Computed values

In the lab, VLiCs2O4 (Cmc21) shows an optical gap of 3.7 eV (at an unstated temperature, by diffuse reflectance, on a polycrystalline sample). hybrid DFT (HSE06) predicts that orthorhombic VLiCs₂O₄ (Cmc2₁) has a theoretical electronic band gap of 5.63 eV.